At the r2SCAN+rVV10 level, the Ag2MnCr2S6 (010) surface (C2/m) (film thickness 5.1 Å) (remark: doubtful: the run may have ended in a false, metastable or unconverged electronic or spin state) shows a calculated band gap of 0.31 eV.
According to HISS, the (010) surface of NiAgIn2 (Imm2) (6.5 Å film) (remark: doubtful: it includes the strain energy of another functional's geometry) has a surface energy of 0.95 J/m2.
At the DFT (r2SCAN) level, a neutral Mn vacancy in TiMn2 (Fd-3m) (24-atom cell) (remark: doubtful) shows a mean outward shift of the defect site's first shell of neighbours of -0.057 Å and a largest shift of a host atom of 0.083 Å.
At the r2SCAN+SOC level, the BaCuPS4 (100) surface (I-4) (film thickness 13.5 Å) (remark: doubtful: it includes the strain energy of another functional's geometry) shows a surface energy of 0.14 J/m2.
According to DFT (r2SCAN), ordered ScAs0.25Sb0.75 (Cmmm) has a lattice constant a of 8.198 Å, a lattice constant b of 11.57 Å and a lattice constant c of 4.077 Å.
According to PET-OMat-S (machine-learned potential), VCo4Al5 (P4/mmm) has a volume of 12.2 Å³/atom.
According to GFN1-xTB (tight binding), InGa5Al2N2P6 (Cm) (remark: doubtful: it includes the strain energy of another functional's geometry) has an energy of mixing from Ga3AlNP3 and In3AlNP3 in the R3m structure of -23.49 meV/atom.
According to DFT-LDA, a Sn_In center (next to 4 As) in In5AlP4As2 (P-4m2) (1 out of 20) (remark: doubtful: it includes the strain energy of another functional's geometry) has a substitution energy of 0.93 eV.
At the r2SCAN+SOC level, zirconium dodecaboride (Fm-3m) shows a volume of 7.8 Å³/atom. When it is measured, the volume is 7.82 Å³/atom (293 K, diffraction).
According to PBEsol+D3, an As_N center in Ca4N2ClI (R-3m) (1 out of 8) (remark: doubtful: it includes the strain energy of another functional's geometry) has a substitution energy of 1.40 eV.
According to HISS, the manganese hexafluorotitanate (001) surface (Fm-3m) (film thickness 11.9 Å) has a calculated band gap of 4.85 eV.
According to HSEsol, Li4MgZnCd2As4 (I-42m) has a volume of 19.0 Å³/atom.
At the hybrid DFT (HSE06) level, the (001) surface of Sr5Ga2 (C2/c) (8.1 Å film) shows a work function of 2.68 eV.
At the EV93 level, a neutral Au-on-Mg antisite (site 2 of 2) in Mg2Au (Pnma) (24-atom cell) shows a density of states within about 0.4 eV of the Fermi level of 0.323 states/eV per atom.
At the DFT-LDA level, In3GaScAlP6 (C2) (remark: doubtful: it includes the strain energy of another functional's geometry) shows an energy of mixing from In3GaAl2P6 and In3GaSc2P6 in the C222 structure of 1.677 meV/atom.
At the hybrid DFT (HSE06) level, the (11-20) surface of CsCaInBr6 (P312) (7.2 Å film) shows a surface energy of 0.11 J/m2.
According to DFT (r2SCAN), a 2D form of ScIBr (P21/m) (2-layer-thick film) (remark: doubtful: the cells may differ in a second way, such as a distortion that only some of them made, so their differences needn't come from the stated change) has a density of states within about 0.2 eV of the Fermi level of 0.723 states/eV per atom.
According to PET-MAD-S 1.6 (machine-learned potential), a La_Ba center in BaAg2Sn2 (I4/mmm) (1 out of 5) has a substitution energy of 0.05 eV.
According to DFT (r2SCAN), Ba3SrPt (R-3m) has a density of states within about 0.4 eV of the Fermi level of 0.720 states/eV per atom.
According to PET-OMAD-S (machine-learned potential), a V_Hg× center in MgCd2HgSe4 (Pmm2) (32-atom supercell, elemental reference states) has a formation energy of 2.39 eV.
At the PET-MAD-S 1.6 (machine-learned potential) level, B substituting for C in HfRu3C (Pm-3m) (1 in 8) shows a substitution energy of -0.61 eV.
According to r2SCAN+D3(BJ), Li substituting for Mg in MgSO4 (Pmn21) (1 in 4) has a net spin moment of the cell of 1 μB and a largest spin moment on one atom of 0.127 μB.
At the DFT (PBEsol) level, a V_Si× center in titanium monosilicide (Cmmm) (titanium-rich, 32 atoms/cell) shows a formation energy of 0.92 eV.
At the HSEsol level, Hf4NbN4 (I4/m) shows a density of states within about 0.2 eV of the Fermi level of 0.244 states/eV per atom.